* NbV3O8 (Cm, No. 8): HSE06 theoretical smallest direct band-gap energy Eg,dir 2.42 eV, mass density 4.28 g/cc, decomposition energy ΔEd (compound minus competing phases) 22 meV per atom
* KAgO (I4/mmm, No. 139): r2SCAN+U theoretical smallest direct band-gap energy Eg,dir 2.02 eV
* LaMoO4 (I41/a, No. 88): HSE06 theoretical smallest direct band-gap energy Eg,dir 1.90 eV, mass density 5.84 g/cc, decomposition energy ΔEd (compound minus competing phases) 25 meV per atom
* Ca3MgTe4 (Cmmm, No. 65): HSE06 theoretical smallest direct band-gap energy Eg,dir 2.42 eV, theoretical electronic band gap Eg with SOC included 1.93 eV
* ZrCl3 (C2/m, No. 12): HSE06 theoretical smallest direct band-gap energy Eg,dir 1.46 eV, theoretical electronic band gap Eg with SOC included 1.27 eV
* Ca2ZrO4 (Pbam): HSE06 theoretical smallest direct band-gap energy Eg,dir 5.47 eV, theoretical electronic band gap Eg with SOC included 5.46 eV
* BaMg2S3 (Immm): HSE06 theoretical smallest direct band-gap energy Eg,dir 3.35 eV, theoretical electronic band gap Eg with SOC included 2.93 eV
* Sr2YSbO6 (P21/c, No. 14): HSE06 theoretical smallest direct band-gap energy Eg,dir 5.93 eV, theoretical electronic band gap Eg with SOC included 5.87 eV
* orthorhombic Gd2TiO5: HSE06 theoretical smallest direct band-gap energy Eg,dir 5.26 eV
* CaAl2O4 (P4122, No. 91): HSE06 theoretical smallest direct band-gap energy Eg,dir 6.16 eV
* Sr6CaSn(BO3)6 (R-3, No. 148): HSE06 theoretical smallest direct band-gap energy Eg,dir 5.95 eV, theoretical electronic band gap Eg with SOC included 5.88 eV
* Ba2CdO3 (Immm, No. 71): HSE06 theoretical smallest direct band-gap energy Eg,dir 1.82 eV, theoretical electronic band gap Eg with SOC included 1.81 eV
* Ba2(CN2)I2 (C2/m): HSE06 theoretical smallest direct band-gap energy Eg,dir 4.80 eV, theoretical electronic band gap Eg with SOC included 4.61 eV, mass density 4.42 g/cc, decomposition energy ΔEd (compound minus competing phases) -1 meV per atom
* Sr3Ga2O6 (R3c, No. 161): HSE06 theoretical smallest direct band-gap energy Eg,dir 4.67 eV, theoretical electronic band gap Eg with SOC included 4.67 eV
* InNbO3 (R-3, No. 148): HSE06 theoretical smallest direct band-gap energy Eg,dir 2.75 eV, mass density 4.46 g/cc, decomposition energy ΔEd (compound minus competing phases) 53 meV per atom
* argutite (GeO2): HSE06 theoretical smallest direct band-gap energy Eg,dir 3.65 eV, theoretical electronic band gap Eg with SOC included 3.65 eV; vs expt.: band gap 4.68 eV (rutile, 10 K, optical absorption)